First-principles data

formula; space group; method; volume per atom [A^3/atom]; measured
K3Na3HgF8; R-3m; r2SCAN; 16.4; -
RbSc(CO3)2; C2/c; r2SCAN; 13.3; -
C14H38N4NiO10; P-1; r2SCAN+rVV10; 7.8; -
AgAuSn2Te4; P2/m; r2SCAN+rVV10; 26.9; -
ZrFeB4 (zirconium iron boride); Pbam; r2SCAN; 8.8; -
Zr3Ta intermetallic; Cmcm; r2SCAN; 21.9; -
Sr4IrCl3 (strontium iridium chloride); P2/c; r2SCAN+rVV10; 30.1; -
MnSO4; Pmn21; r2SCAN+U; 11.6; MnSO4 (Cmcm): volume = 12.09 Å³/atom (diffraction)
C12H12FeN10O2; P2_1/c; r2SCAN+rVV10; 9.1; -
Y5Te5S2; C2/m; r2SCAN+rVV10; 28.9; -
CeAu2Si2 (cerium gold silicide); I4/mmm; r2SCAN; 19.1; volume = 19.16 Å³/atom (diffraction)
LiZn3F8 (lithium zinc fluoride); Cm; r2SCAN; 12.9; -
BaPtPuO6 (barium platinum plutonium oxide); P-31c; r2SCAN; 16.3; -
CoAlGe; P4/nmm; r2SCAN; 14.1; -
Al2PuAmO6 (aluminum plutonium americium oxide); I-42m; r2SCAN+U; 10.6; -
BaSrB12; Fm-3m; r2SCAN; 10.8; -
Rb3Cu2NiF9 (rubidium copper nickel fluoride); P-3m1; r2SCAN+U; 13.5; -
Sc3MnIn3Ge2 (scandium manganese indium germanide); P-62m; r2SCAN; 20.1; -
Zr4W2Ga3C3 (zirconium tungsten gallium carbide); C2/c; r2SCAN; 15.2; -
Pd12CuSn3 intermetallic; P4/mmm; r2SCAN; 15.6; -
Rb2NaUS4 (rubidium sodium uranium sulfide); P2/m; r2SCAN+rVV10; 27.3; -
Ca3LaIn2 intermetallic; Pmc2_1; r2SCAN; 32.7; -
Na3TmBi2S6 (sodium thulium bismuth sulfide); C2/m; r2SCAN; 23.2; -
Ba2PuO5; C2/c; r2SCAN; 17.9; -